With HSE06+D3, we obtain for Zr3Po3Cl14 (space group P-1) an atomic volume of 28.5 Å³ per atom.
Calculations on ReGa3 (space group Cmmm, #65) with r²SCAN yield an atomic volume of 18.5 Å³ per atom.
Calculations on ThPd2B2C (space group I4/mmm, #139) with r²SCAN yield an atomic volume of 13.2 Å³ per atom.
Calculations on monazite-type BiPO4 (space group P21/c) with PBEsol yield an atomic volume of 12.3 Å³ per atom. When BiPO4 (P21/m) is measured, the volume is 13.44 Å³/atom (diffraction).